DFT results

nitinol (TiNi) (P4/mmm, #123), ISPIN = 1 by DFT (r2SCAN) => atomic volume 13 Å^3/atom; vs measured: TiNi (P21/m): volume = 13.68 Å³/atom (diffraction)
Hg8Cd15WSe16S8 (P1) by r2SCAN+rVV10 => atomic volume 27 Å^3/atom
wolframite InTaO4 (P2/c) by DFT (r2SCAN) => atomic volume 12 Å^3/atom; vs measured: volume = 11.98 Å³/atom (diffraction)
BiCuP₂Te₆ (R-3, #148) by r2SCAN+rVV10 => atomic volume 31 Å^3/atom
Sc₃IrC₄ (C2/m, #12) by DFT (r2SCAN) => atomic volume 12 Å^3/atom; vs measured: volume = 11.57 Å³/atom (diffraction)
ordered Zr₀.₅Ti₀.₅Zn (P4/mmm, #123) by DFT (r2SCAN) => atomic volume 17 Å^3/atom
CuCdAlTe₃ (Cm, #8) by hybrid DFT (HSE06) => atomic volume 30 Å^3/atom
PtSnO₄ (I4₁md, #109) by DFT (r2SCAN) => atomic volume 11 Å^3/atom
calcium zirconate (CaZrO₃) (Cmcm, #63) by DFT (r2SCAN) => atomic volume 13 Å^3/atom; vs measured: CaZrO3 (Pm-3m): volume = 12.99 Å³/atom (diffraction)
Ra₄Sb₄Se₁₁ (Pnnm, #58) by r2SCAN+rVV10 => atomic volume 32 Å^3/atom
Ni₂CrS₄ (C2/m, #12) by DFT (r2SCAN) => atomic volume 15 Å^3/atom
ZrCu₅B₂ (Immm, #71) by DFT (r2SCAN) => atomic volume 11 Å^3/atom
Cd4ZnO5 (R3m) by hybrid DFT (HSE06) => atomic volume 15 Å^3/atom
B33 HfPt (Cmcm, #63) by r2SCAN+rVV10 => atomic volume 18 Å^3/atom; vs measured: HfPt (Pm-3m): volume = 16.85 Å³/atom (diffraction)
ordered Cd₀.₅Zn₀.₅Te (I-42d, #122) by DFT (r2SCAN) => atomic volume 32 Å^3/atom
ordered AgGaTe₀.₅Se₁.₅ (C2, #5) by HSE06+D3 => atomic volume 25 Å^3/atom
CoIr (Pmma, #51) by DFT (r2SCAN) => atomic volume 13 Å^3/atom
TaCd₈Zn₇Si₁₆P₃₂ (I-4, #82) by r2SCANh => atomic volume 20 Å^3/atom
BaCaGe (Pnma, #62) by DFT (r2SCAN) => atomic volume 33 Å^3/atom
BaMn₂O₃ (Immm, #71) by hybrid DFT (HSE06) => atomic volume 14 Å^3/atom; vs measured: volume = 14.23 Å³/atom (diffraction)
HfZr₁₆Si₇ (I422, #97) by DFT (r2SCAN) => atomic volume 20 Å^3/atom
Zr₃WN₆ (R3, #146) by DFT (r2SCAN) => atomic volume 13 Å^3/atom
pyroxene CaCoGe₂O₆ by r2SCAN+U => atomic volume 12 Å^3/atom
HfNbCu (P4/nmm, #129) by DFT (r2SCAN) => atomic volume 17 Å^3/atom
Hf5GaSb3 (P63/mcm) by DFT (r2SCAN) => atomic volume 20 Å^3/atom
Ti₆Al₇ (R-3m, #166) by DFT-PBEsol => atomic volume 16 Å^3/atom
LaNi₂GeAs (P4/nmm, #129) by DFT (r2SCAN) => atomic volume 17 Å^3/atom
Zr₁₅PoO₃₂ (P1, #1) by DFT (r2SCAN) => atomic volume 12 Å^3/atom
Fe₄Ni (Fmmm, #69) by r2SCAN+rVV10 => atomic volume 11 Å^3/atom
IrSi₇O₁₆ (C2, #5) by r2SCAN0 => atomic volume 15 Å^3/atom
CaSnGeO₅ (P-1, #2) by DFT (r2SCAN) => atomic volume 13 Å^3/atom
half-Heusler MgNiSb (F-43m) by r2SCANh => atomic volume 18 Å^3/atom